DFT results

With SCAN+rVV10, we obtain for Pt in Fm3̄m (uniaxial [111] strain of +3%, laterally clamped) a N(E) within ~0.2 eV of EF of 1.633 states/eV per atom, an average vF of 4.574 10⁵ m/s, an unscreened plasma energy averaged over polarisation directions of 9.152 eV, a bare in-plane plasma frequency ωp,ab of 9.406 eV, an ωp ∥ c of 8.622 eV and a ρ0λ averaged over transport directions of 3.607 10⁻¹⁶ Ω m². In the lab, unstrained Pt (Fm-3m) shows a plasma energy of 5.15 eV (Drude fit by eye to infrared optical constants) and a plasma energy of 5.1 eV. In the lab, unstrained Pt (fcc, Fm-3m) shows a plasma energy of 5.15 eV (optical).
With WC, we obtain for Sc6Ga2O in Fm-3m (remark: doubtful: the average over energy may be far from the value at the Fermi level itself, and can even change the other way) a N(E) within ~0.2 eV of EF of 1.050 states/eV per atom.
With HSE06, we obtain for vanadium platinum germanide (VPtGe) in P2₁/m (under biaxial strain of +1.5% in the (100) plane) a N(E) within ~0.2 eV of EF of 0.346 states/eV per atom, a strain energy of 5.783 meV atom⁻¹ and an average in-plane normal stress (+ tensile, − compressive) of 4.153 GPa.
With HSE06, we obtain for the Nb-Ru-Mo compound Nb₄Ru₃Mo₂ in P3̄m1 (remark: doubtful: the average over energy may be far from the value at the Fermi level itself, and can even change the other way) a N(E) within ~0.2 eV of EF of 0.622 states/eV per atom.